## α-quartz silica, ε_biax = -0.5% in the (0001) plane
GGA-PBE results
a: 5.004 Å
c: 5.523 Å
density: 2.499 g cm⁻³
nearest-neighbor distance averaged over all atoms: 1.625 Å
shortest bond length from O to its first coordination sphere: 1.625 Å
longest O bond length in the first coordination shell: 1.628 Å
experiment: unstrained SiO2 (quartz, P3121): a = 4.916, c = 5.405 Å; unstrained SiO2 (α-quartz (low quartz), P3121): density = 2.65 g/cm³

## Nb2O5 in I4/mmm, at 5 GPa
optB88-vdW results
average volume per atom: 19 Å³ per atom
experiment: Nb2O5 (C2/c) at ambient pressure: volume = 11.91 Å³/atom (diffraction)

## InGa2AsSb2 in I-4m2, -0.5% uniaxial strain along [100]
DFT-LDA results
strain energy per atom: 0.157 meV/atom
tension-positive uniaxial stress: -0.385 GPa

## ordered Sc0.5Al0.5N in #8, ε_biax = -1% in the (010) plane
SCAN results
orientationally averaged effective hole mass (harmonic average): 2.767 m_0

## ordered PbHf0.5Ti0.5Se3 in #25
PBEsol+U results
remark: doubtful: it relaxed to a cell whose proportions differ from the given one's by over 8%
electron band mass: 0.45 m_0

## Cu15Al4 in P4/mmm, +3% biaxial strain in the (001) plane
r2SCAN meta-GGA results
average volume per atom: 12 Å³ per atom

## MnFe2CoNi8 in C2/m, +2% uniaxial strain along [100], other dimensions held
SevenNet-0 (machine-learned potential) results
strain energy per atom: 3.702 meV/atom
tension-positive uniaxial stress: 5.232 GPa

## Ru2MoNb in #123, ε_biax = -0.75% in the (100) plane
GGA-PBEsol results
remark: without LO-TO splitting
maximum zone-center phonon frequency (no LO-TO splitting): 212 cm⁻¹

## Ni3Si (trinickel silicide) in #221
LAK results
formation enthalpy: -0.3 eV atom⁻¹
experiment: formation enthalpy = -35.5 kcal/mol (β', cubic)

## MgZnO2 in P3m1, +1.5% biaxial strain in the (0001) plane
r2SCAN meta-GGA results
remark: doubtful: it includes the strain energy of another functional's geometry
strain energy per atom: 8.686 meV/atom

## Cd2SSe in R3m, R3m order with 12% unlike pairs
GGA-PBE results
energy per atom referenced to the R3m-ordered phase with 25% unlike pairs: -0.163 meV/atom

## ordered Ge0.7Si0.3 in #160, at p = 0.5 GPa
GGA-PBE results
a: 3.994 Å
c: 48.87 Å
density: 4.373 g cm⁻³
nearest-neighbor distance averaged over all atoms: 2.426 Å
shortest bond length from Ge to its first coordination sphere: 2.422 Å
longest Ge bond length in the first coordination shell: 2.486 Å

## AlSb in F-43m
HSE06 hybrid DFT results
calculated energy band gap: 1.7 eV
experiment: band gap = 1.6 eV (300 K)

## Ca2CoNi2Ge2 in Pmma
GGA-PBE results
net magnetization: 0.0 μB per atom

## magnetite (ferroferric oxide) in #227
DFT-LDA results
electronic density of states near the Fermi level (within about 0.4 eV): 0.532 states/eV per atom
spin polarization near the Fermi level: -59.92 %
largest local magnetic moment (spin contribution): 3.412 Bohr magnetons
experiment: ordered moment = 3.82 μB (for Fe, A site, polarized neutron diffraction)

## PtNiAl3 in P3m1
DFT-LDA results
electronic density of states near the Fermi level (within about 0.2 eV): 0.216 states/eV per atom

## VNb3TaN5 in #160, at p = 2 GPa
TPSS results
electronic density of states near the Fermi level (within about 0.2 eV): 0.539 states/eV per atom

## NbHf2N3 in #164
GGA-PBEsol results
formation enthalpy: -1.7 eV atom⁻¹

## SnPbP2 in #160
PET-OMAD-S+D3(BJ) (machine-learned potential) results
average volume per atom: 28 Å³ per atom

## CaGa2Sb2 in R-3m
PET-MAD-S 1.6 (machine-learned potential) results
elastic constant C44: 27.99 GPa
Poisson's ratio from the Hill-averaged bulk and shear moduli: 0.267
polycrystalline longitudinal sound velocity: 4.000 km s⁻¹
S-wave velocity of the polycrystalline material: 2.256 km s⁻¹
ΘD (elastic): 246.0 K

## orthorhombic perovskite potassium niobate, +2% uniaxial strain parallel to [100]
GGA-PBE results
longest O bond length in the first coordination shell: 2.041 Å
average transverse strain: -0.756 %

## ordered Ga0.25Al0.75N in #115, ε_biax = -1.2% in the (110) plane
r2SCAN meta-GGA results
average volume per atom: 11 Å³ per atom

## HfZrO4 in I41/a, +3% biaxial strain in the (001) plane
GGA-PBEsol results
a: 5.200 Å
c: 10.20 Å
density: 8.038 g cm⁻³
nearest-neighbor distance averaged over all atoms: 2.085 Å
shortest bond length from Hf to its first coordination sphere: 2.081 Å
longest Hf bond length in the first coordination shell: 2.081 Å

## AlScYN3 in #12, +2.4% uniaxial strain parallel to [001]
GGA-PBE results
electron band mass: 0.29 m_0

## Sn2Cu5Ag in #6, ε_biax = -0.5% in the (001) plane
DFT-LDA results
average volume per atom: 14 Å³ per atom

## GaCoCr2 in #225, at p = 4.5 GPa
GGA-PBE results
electronic density of states near the Fermi level (within about 0.2 eV): 1.072 states/eV per atom
average band velocity magnitude at EF: 1.876 10⁵ m/s
largest local magnetic moment (spin contribution): 2.192 Bohr magnetons

## WReMoNbS8 in #25, ε_biax = +1% in the (010) plane
r2SCAN+D3(BJ) results
electronic density of states near the Fermi level (within about 0.4 eV): 0.317 states/eV per atom
strain energy per atom: 2.643 meV/atom
mean in-plane normal stress in the tension-positive convention: 2.536 GPa

## TaPb2ScO6 in #25, -2% uniaxial strain parallel to [001]
GGA-PBE results
average volume per atom: 14 Å³ per atom

## ordered W0.5Mo0.5S2 in #164
rVV10 results
average volume per atom: 19 Å³ per atom

## ScAlO3 in I4/mcm
MACE-MPA-0 (machine-learned potential) results
average volume per atom: 10 Å³ per atom
experiment: ScAlO3 (Pnma): volume = 9.30 Å³/atom (diffraction)

## GeSi4C7 in P-6
PBE+D3(BJ) results
bulk modulus: 104 GPa

## Nb3WSe8 in Cmmm, at 6 GPa
GGA-PBEsol results
calculated energy band gap: 0.0 eV